DFT results

At the DFT-r2SCAN level, orthorhombic lithium calcium arsenide (LiCaAs) (space group Pnma) shows a mean atomic volume of 20.5 Å³/atom.
At the r2SCAN+rVV10 level, tetragonal rubidium sodium sulfide (RbNaS) (space group P4/nmm) shows a mean atomic volume of 27.2 Å³/atom. Measurements on it find a volume of 27.78 Å³/atom (diffraction).
According to DFT-r2SCAN, La2CuSbS5 (space group Ima2) has a mean atomic volume of 21.7 Å³/atom.
According to DFT-r2SCAN, orthorhombic Rb₂CrO₄ (rubidium chromate) (space group Pnma) has a mean atomic volume of 18.5 Å³/atom. Experimentally, it has a volume of 18.45 Å³/atom (293 K, diffraction).
At the DFT-r2SCAN level, tetragonal Sn₃O₄ (tritin tetroxide) (space group P4₂/mbc) shows a mean atomic volume of 16.7 Å³/atom.
According to r2SCAN+U, monoclinic titanium tantalum oxide (TiTa₂O₆) (space group C2/m) has a mean atomic volume of 11.7 Å³/atom.
According to DFT-r2SCAN, ZnSe (space group Fm-3m) has a mean atomic volume of 18.8 Å³/atom. In the lab, ZnSe (F-43m) shows a volume of 22.76 Å³/atom (diffraction).
According to r2SCAN+U+rVV10, orthorhombic rubidium titanium bromide (Rb₃Ti₂Br₉) (space group Cmc2₁) has a mean atomic volume of 31.6 Å³/atom.
According to DFT-r2SCAN, LiCaGaN2 (space group P21/c) has a mean atomic volume of 11.7 Å³/atom.
At the r2SCAN+rVV10 level, rhombohedral rubidium platinum selenide (RbPt₂Se₃) (space group R-3m) shows a mean atomic volume of 26.2 Å³/atom.
According to DFT-r2SCAN, triclinic sodium lithium tungsten oxide (Na₃LiWO₅) (space group P-1) has a mean atomic volume of 11.3 Å³/atom.
At the r2SCAN+rVV10 level, rhombohedral francium indium bromide (Fr₃In₂Br₉) (space group R-3c) shows a mean atomic volume of 35.3 Å³/atom.
At the r2SCAN+rVV10 level, KNdTe4 (space group P4/nbm) shows a mean atomic volume of 34.7 Å³/atom. Experimentally, it has a volume of 34.78 Å³/atom (diffraction).
According to r2SCAN+U, monoclinic calcium manganese oxide (Ca₅Mn₄O₉) (space group Cm) has a mean atomic volume of 12.4 Å³/atom.
At the DFT-r2SCAN level, Ba7Cl2F12 (space group P-6) shows a mean atomic volume of 19.4 Å³/atom.
At the DFT-r2SCAN level, NaBa3RuO6 (space group R-3c) shows a mean atomic volume of 16.0 Å³/atom. As measured, it has a volume of 15.91 Å³/atom (diffraction).